compound; symmetry; case; method; remark; result; expt.
Nb2CN; P3m1; -; r2SCAN; -; volume 13.9 Å³ per atom; -
In4Ga4P5As3; Cm, monoclinic; -; PBE; -; formation energy -0.28 eV per atom; -
Lu2Zr2O7 pyrochlore; -; -; MACE-MPA-0 (machine-learned potential); -; volume 13.0 Å³ per atom; -
K2LuCuI6; Fm-3m, cubic; -; PBEsol; -; hole mass (harmonic mean over directions) 0.578 m_e; -
Zn2In2S5; -; sheet, +3% biaxial strain in its plane; SCAN; doubtful; work function 4.06 eV; -
InGa3Se2S2; P3m1; +2.4% biaxial strain in the (10-10) plane; HSE06@PBE; -; theoretical smallest direct gap 1.446 eV; -
RuIr3O8; R-3; -; PBE; -; bulk modulus 296 GPa; -
LiInTe2; P3m1; +2.25% biaxial strain in the (0001) plane; PET-MAD-S 1.6 (machine-learned potential); -; "energy relative to the unstrained cell 6.042 meV/atom; mean in-plane stress, positive in tension 1.278 GPa"; -
La2YAlO6; P3m1, trigonal; in the La2YScO6 lattice; r2SCAN+rVV10; -; theoretical smallest direct gap 3.277 eV; -
Ga3AlN3Sb; P3m1, trigonal; -; rev-vdW-DF2; -; volume 15.1 Å³ per atom; -
1T-TiSe2; P-3m1; +2% biaxial strain in the (0001) plane, other dimensions held; LDA; without LO-TO splitting; highest zone-center phonon frequency 290 cm⁻¹; -
PtNiGe2; Pmc21, orthorhombic; -2% uniaxial deformation along [001]; PBEsol; -; "density of states within about 0.2 eV of the Fermi level 0.301 states/eV per atom; energy relative to the unstrained cell 2.829 meV/atom; uniaxial stress, positive in tension -3.013 GPa"; -
GaAlO3; R3m, rhombohedral; (0001) in-plane biaxial strain of -2%; MACE-MPA-0 (machine-learned potential); -; "energy relative to the unstrained cell 12.29 meV/atom; mean in-plane stress, positive in tension -9.918 GPa"; -
Mg3ZnO4; Pm-3m, cubic; -; HSEsol; -; theoretical smallest direct gap 5.163 eV; -
Pt3In5Al; P3m1, trigonal; -; PBEsol; -; density of states within about 0.2 eV of the Fermi level 0.378 states/eV per atom; -
TiAgAl; P3m1, trigonal; -; MACE-MPA-0 (machine-learned potential); without LO-TO splitting; highest zone-center phonon frequency 255 cm⁻¹; -
NbMo3S3Se2Te3; Pm, monoclinic; +1.5% uniaxial deformation along [100]; LDA; doubtful; density of states within about 0.4 eV of the Fermi level 0.284 states/eV per atom; -
NiGaZn2; P4/mmm, tetragonal; (001) in-plane biaxial strain of +0.5%; PBE; -; "density of states within about 0.2 eV of the Fermi level 0.391 states/eV per atom; mean in-plane stress, positive in tension 0.587 GPa"; -
ReSeTe; -; 2D sheet; r2SCAN; doubtful; work function 3.52 eV; -
Tl2SbBi; P4/mmm, tetragonal; -2% uniaxial deformation along [001]; LDA; -; "density of states within about 0.2 eV of the Fermi level 0.473 states/eV per atom; mean Fermi velocity 6.636 10⁵ m/s; energy relative to the unstrained cell 0.815 meV/atom; uniaxial stress, positive in tension -0.749 GPa"; -
La2YAl3O9; Cmmm, orthorhombic; (001) in-plane biaxial strain of +2%; PBE; -; "energy relative to the unstrained cell 9.095 meV/atom; mean in-plane stress, positive in tension 6.772 GPa"; -
ZrSi5N8; R-3m, rhombohedral; -; PET-OMat-S (machine-learned potential); without LO-TO splitting; highest zone-center phonon frequency 908 cm⁻¹; -
PbMg4Se5; Imm2; on the lattice of PbCd4Se5; LDA; -; theoretical smallest direct gap 1.775 eV; -
Ga4ScAlN6; Cm, monoclinic; under uniaxial strain of -3.6% in the [001] direction, other dimensions fixed; r2SCAN; -; theoretical band gap 3.10 eV; -
KBaZrNbO6; F-43m; -0.8% biaxial strain in the (001) plane; SCAN; doubtful; hole mass (harmonic mean over directions) 1.387 m_e; -
In3GaSe4; Pm; -; PET-MAD-S 1.6+D3(BJ) (machine-learned potential); -; bulk modulus 31 GPa; -
ZrSnS3Se; P3m1; -2.4% biaxial strain in the (0001) plane; MACE-MPA-0+D3(BJ) (machine-learned potential); -; "energy relative to the unstrained cell 14.00 meV/atom; mean in-plane stress, positive in tension -4.258 GPa"; -
Li2PbSi; P63/mmc, hexagonal; in the Mg2PbSi lattice; r2SCAN; doubtful; density of states within about 0.2 eV of the Fermi level 0.366 states/eV per atom; -
Mg3SeTe2; Imm2, orthorhombic; -; PET-MAD-S 1.6 (machine-learned potential); -; "shear modulus (Hill average) 14.85 GPa; Young's modulus (Hill average) 39.56 GPa"; -
Zr2SSeTe2; P3m1, trigonal; -; PBE+D3(BJ); doubtful; density of states within about 0.2 eV of the Fermi level 0.211 states/eV per atom; -
zirconium titanate; Cmmm, orthorhombic; (001) in-plane biaxial strain of +3.6%; HSE06; -; theoretical band gap 3.60 eV; unstrained ZrTiO4 (alloy, Pbcn): band gap 3.65 eV (diffuse reflectance at room temperature)
TiCo6Sn3Si3; P3m1; -; PET-OMat-S (machine-learned potential); without LO-TO splitting; highest zone-center phonon frequency 381 cm⁻¹; -